compound; space group; case; theory; result; observed
LaScO3; P63/mmc; -; GAM; calculated band gap 3.22 eV; LaScO3 (Pnma): band gap 6.0 eV (onset of optical conductivity)
Y5C; R-3m; -; optPBE-vdW; electronic density of states near the Fermi level (within about 0.2 eV) 1.144 states/eV per atom; -
Sr₂BiSbO₆; R-3, #148; at a pressure of 8 GPa; GW (G₀W₀@HSE06); calculated band gap 3.97 eV; -
ordered Mg₀.₅Zn₀.₅Se; P-4m2, #115; applied [100]–[001] shear of +2.25%; AK13; calculated lowest direct bandgap 3.397 eV; -
LaLiAuAg; R3m, #160; -; r2SCAN; average volume per atom 22.5 Å³/atom; -
CaLuS₂; P6₃/mmc, #194; -; PET-OMAD-S (machine-learned potential); average volume per atom 20.4 Å³/atom; -
CaCo₃B₂; P6/mmm, #191; -; SCAN; electronic density of states near the Fermi level (within about 0.2 eV) 0.264 states/eV per atom; -
Pt; -; under uniaxial strain of +3% in the [001] direction; r2SCAN; "electronic density of states near the Fermi level (within about 0.2 eV) 1.753 states/eV per atom; ⟨vF⟩ 4.304 10⁵ m/s; ħω_p (directional average) 8.873 eV; basal-plane Drude plasma energy ħω_p 8.899 eV; bare c-axis plasma frequency ωp,c 8.821 eV; ρ × λ (directional average) 3.677 10⁻¹⁶ Ω m²"; "unstrained Pt (Fm-3m): plasma energy 5.1 eV, plasma energy 5.15 eV (Drude fit by eye to infrared optical constants); unstrained Pt (fcc, Fm-3m): plasma energy 5.15 eV (optical)"